Task: estimate the LDA (VWN) result for CdSb2O6 (space group P-31m) (constrained to the PbSb2O6 lattice).
Answer: calculated smallest direct gap 1.269 eV

Task: estimate the HSE06@PBE result for zinc-blende beryllium sulfide (space group F-43m).
Answer: calculated smallest direct gap 6.834 eV

Task: estimate the HSE06@PBE result for Bi2O2S (bismuth oxysulfide) (space group P-3m1).
Answer: calculated smallest direct gap 2.821 eV

Q: What does LDA give for c-boron arsenide ((001)-plane biaxial strain: +3%, cell clamped out of plane)?
A: The calculated smallest direct gap is 2.999 eV.
In experiments on unstrained BAs (F-43m), the smallest direct gap is 4.12 eV (298 K, ellipsometry).

Q: What does PBE give for Zn2SeTe (space group P-4m2) (-3.6% biaxial strain in the (001) plane, other dimensions held)?
A: The calculated smallest direct gap is 1.044 eV.
As measured, unstrained ZnSe0.5Te0.5 (alloy, F-43m) has a band gap of 2.3 eV.

Task: estimate the GW (G0W0 from PBE) result for zinc-blende boron phosphide.
Answer: calculated smallest direct gap 4.287 eV
In the lab, BP (F-43m) shows a smallest direct gap of 4.25 eV (film, photo- and electroreflectance).

Q: What does GW (G0W0 from PBEsol) give for cubic diamond (carbon) (+2% biaxial strain parallel to (001))?
A: The calculated smallest direct gap is 6.782 eV.
Experiment gives unstrained C (diamond, Fd-3m) a smallest direct gap of 7.3 eV.

Task: estimate the GW (G0W0 from PBE) result for ordered In0.25Ga0.5Al0.25P (space group P-4m2).
Answer: calculated smallest direct gap 2.038 eV

Q: What does RPBE+D3 give for cubic calcium fluoride (under an applied pressure of 16 GPa)?
A: The calculated smallest direct gap is 8.770 eV.
In the lab, CaF2 (fluorite, Fm-3m) at ambient pressure shows a smallest direct gap of 11.7 eV (single crystal, Γ15-Γ1 interband transition, above exciton peak, reflection spectra).

Task: estimate the LDA result for ordered Ga0.5Al0.5N (space group R-3m).
Answer: calculated smallest direct gap 2.705 eV

Q: What does HSE06 give for ordered Al0.5In0.5N (space group R-3m)?
A: The calculated smallest direct gap is 3.614 eV.
Measurements on Al0.5In0.5N (alloy, wurtzite, P63mc) find an optical gap of 2.56 eV (film, sputtered on sapphire, degenerate n-type 10^20-10^21 cm-3, Burstein-Moss shifted).

Task: estimate the GW (G0W0 from PBE) result for rock-salt lead selenide (space group Fm-3m) (-0.8% biaxial strain parallel to (001)).
Answer: calculated smallest direct gap 0.534 eV
When unstrained PbSe (rocksalt, Fm-3m) is measured, the smallest direct gap is 0.29 eV (300 K).